S2W, 2D slab by Stillinger-Weber (force field) (remark: without LO-TO splitting) → highest optical phonon frequency at Γ 486 cm⁻¹
CuAu-I ordered As2GaIn [P-4m2] by PET-OMAD-S (machine-learned potential) → atomic volume 25 A^3/atom
Se2Sn [Ibam], +0.5% strain applied along the [100] axis by HSE06@PBE → theoretical E_g 2.2 eV; vs expt.: unstrained Se2Sn (1T layered hexagonal (trigonal), P-3m1): band gap 1.0 eV (optical absorption)
CsSrI3 [Pm-3m] by DFT (PBE) → Poisson's ratio (Hill) 0.299, longitudinal wave velocity of the polycrystalline aggregate 2.392 km/s, transverse acoustic velocity v_T in polycrystalline form 1.280 km/s, Debye temperature Θ_D from the average sound velocity 112.4 K
InSi [P6_3mc] by DFT (LDA) → DOS near E_F (about ±0.2 eV) 0.511 states/eV per atom, average v_F 7.363 10⁵ m/s
S5Se3W4 [P3m1], (0001) biaxial strain, ε = -2% by AM05 → electron band mass 0.55 m₀
MoSe4W [P-6m2], (0001) biaxial strain, ε = +0.8% by GFN1-xTB (tight binding) (remark: doubtful: it relaxed to a cell whose proportions differ from the given one's by over 8%) → lowest zone-centre optic mode frequency (negative when imaginary) 18.87 cm⁻¹
Co2Fe3Pt [P4/mmm] by PET-OMat-S (machine-learned potential) → lowest zone-centre optic mode frequency (negative when imaginary) 79.44 cm⁻¹